Simulation summary

Crystal, Space group, Method, Result, experiment
Ba1 F2 S1 Sr1, #156, HSE06, calculated minimum direct energy gap 4.74 eV; crystal density 4.28 g cm⁻³, -
As1 Cs1 S2, #9, HSE06, calculated minimum direct energy gap 3.50 eV, -
lutetium mercury selenide (Lu2HgSe4), #10, HSE06, calculated minimum direct energy gap 1.58 eV, -
Cd1 He1 O6 V2, #12, HSE06, calculated minimum direct energy gap 4.14 eV, -
KLiCd3S4, P3m1, HSEsol, calculated minimum direct energy gap 2.43 eV; crystal density 4.02 g cm⁻³; energy above the convex hull of competing phases 6 meV/atom, -
Li1 Lu1 O1 S1, #129, HSE06, calculated minimum direct energy gap 3.93 eV, -
potassium beryllium fluoride (K2BeF4), #62, r²SCAN0, calculated minimum direct energy gap 10.81 eV; crystal density 2.74 g cm⁻³; energy above the convex hull of competing phases -33 meV/atom, -
Cl6 I2 Tc1 Ti1, #65, HSE06, calculated minimum direct energy gap 1.00 eV, -
Pt1 Se1 Te1, #4, HSE06, calculated minimum direct energy gap 1.69 eV, -
BiCmCl6, P-3, HSE06, calculated minimum direct energy gap 4.78 eV, -
Ca2 I1 P1, #166, HSE06, calculated minimum direct energy gap 2.76 eV; crystal density 3.31 g cm⁻³; energy above the convex hull of competing phases -58 meV/atom, -
Mg2OsN4, I-42d, HSE06, calculated minimum direct energy gap 1.80 eV, -
Rb2ZrF6, P-3m1, PBE, calculated minimum direct energy gap 6.93 eV, -
Al2 As1 P1, #122, HSE06, calculated minimum direct energy gap 2.15 eV; crystal density 3.06 g cm⁻³; energy above the convex hull of competing phases 4 meV/atom, -
defect chalcopyrite MgGa2Se4, -, HSEsol, calculated minimum direct energy gap 2.91 eV; crystal density 4.58 g cm⁻³; energy above the convex hull of competing phases -10 meV/atom, "band gap = 2.96 eV (defect chalcopyrite-like, tetragonal, powder, 300 K, UV-Vis-NIR diffuse reflectance)"
K2 N2 Si1, #72, HSE06, calculated minimum direct energy gap 3.52 eV, -